Formula & Symmetry & Case & Functional & Calculated band gap [eV] & expt. \\
\hline
NiFeZr$_4$Sb$_2$ & #6 & - & HSE06 & 0.00 & - \\
SnGa$_2$Pd$_3$Sr$_3$ & #44 & - & HSE06 & 0.00 & - \\
Ag3AsO4 & R3c & -1% uniaxial strain along [11-20] & CAM-B3LYP & 4.48 & Ag3AsO4 (P-43n): optical gap 1.55 eV (from a Tauc plot for direct transitions, at an unstated temperature, by diffuse reflectance, on a powder) \\
Al4B3P3As4 & R3m & - & r²SCAN0 & 2.13 & - \\
AuCo$_3$Hf$_4$ & #6 & with the lattice vectors of Hf$_4$Pt$_3$Au & LDA & 0.00 & - \\
Bi5SbS4Te5 & P3m1 & +2% biaxial strain in the (0001) plane & r²SCAN+rVV10 & 0.38 & - \\
Bi2AsSe2 & C2/m & at 6 GPa & rev-vdW-DF2 & 0.00 & - \\
Sc8Pt4Cu2ZnCd & P2/m & -2.4% biaxial strain in the (001) plane, other dimensions held & HSE06 & 0.00 & - \\